| Crystal | Space group | System | Theory | Remark | Highest phonon wavenumber at q = 0 (without LO–TO splitting) [cm-1] | lab value |
|---|---|---|---|---|---|---|
| RbCaBr2I | Pmma | on the lattice of CsCaBr2I | AM05 | without LO-TO splitting | 204 | - |
| Be₂Ge | Fm3̄m | - | MACE-MPA-0 (machine-learned potential) | without LO-TO splitting | 405 | - |
| InC | P6₃mc | constrained to the InN lattice | SevenNet-0 (machine-learned potential) | without LO-TO splitting | 482 | - |
| InGaAl2P4 | P3m1 | +3% biaxial strain in the (0001) plane | GFN1-xTB (tight binding) | without LO-TO splitting | 386 | - |
| LuScO₃ | I4/mcm | - | MACE-MPA-0 (machine-learned potential) | without LO-TO splitting | 830 | - |
| BaSrMn₂O₆ | Fm3̄m | - | PET-OMat-S (machine-learned potential) | not the ground state; without LO-TO splitting | 516 | - |
| beta-quartz GeO2 | P6222 | - | r²SCAN+D3(BJ) | without LO-TO splitting | 1052 | GeO2 (rutile-type, P42/mnm): highest zone-centre phonon 873 cm⁻¹ (300 K, micro-Raman spectroscopy) |
| LuYIn₂O₆ | Imm2 | - | r2SCAN meta-GGA | without LO-TO splitting | 655 | - |
| Na₂LiF₃ | P3̄m1 | - | PBEsol+D3(BJ) | without LO-TO splitting | 525 | - |
| KInSe2 | P-4m2 | - | r2SCAN meta-GGA | without LO-TO splitting | 220 | - |
| In₃PSb₂ | I4̄m2 | +1.5% equibiaxial strain in (001) | PBE+D3(BJ) | without LO-TO splitting | 265 | - |
| TlLiTi₄O₈ | F4̄3m | - | MACE-MPA-0 (machine-learned potential) | without LO-TO splitting | 603 | - |
| wurtzite AlSb | P63mc | +1% biaxial strain in the (11-20) plane | DFT (PBEsol) | without LO-TO splitting | 314 | unstrained AlSb (F-43m): highest zone-centre phonon 319 cm⁻¹ (infrared reststrahlen reflectivity) |
| TaN | P63mc | - | r2SCAN meta-GGA | without LO-TO splitting | 660 | - |
| In2TeS | Ima2 | - | DFT (PBE) | without LO-TO splitting | 286 | - |
| NiMn₂Se₄ | Fd3̄m | - | SevenNet-l3i5 (machine-learned potential) | without LO-TO splitting | 344 | - |
| YScAl₂N₄ | P2/m | -1% equibiaxial strain in (001) | SevenNet-0 (machine-learned potential) | without LO-TO splitting | 735 | - |
| AgCu5Sn2 | Pm | - | PET-OMAD-S (machine-learned potential) | without LO-TO splitting | 205 | - |
| InGaAs₂N₄ | P3m1 | - | DFT (PBE) | without LO-TO splitting | 588 | - |
| GeSiN₂O | Cm | -2.25% (100) biaxial strain, out-of-plane dimension fixed | DFT (PBEsol) | without LO-TO splitting | 973 | - |
| Si₂CGe | P4̄m2 | -2% equibiaxial strain in (001) | PBE+D3(BJ) | without LO-TO splitting | 658 | - |
| Zr5SiN8 | R-3m | - | PET-OMAD-S (machine-learned potential) | without LO-TO splitting | 803 | - |
| ordered Mg₀.₅Hg₀.₅S | R3m | - | PET-MAD-S 1.6 (machine-learned potential) | without LO-TO splitting | 333 | - |
| wurtzite BN | - | +3% (0001) biaxial strain, out-of-plane dimension fixed | DFT (PBE) | without LO-TO splitting | 1072 | unstrained BN (hexagonal, AA' stacking, P63/mmc): highest zone-centre phonon 1366 cm⁻¹ (Raman spectroscopy) |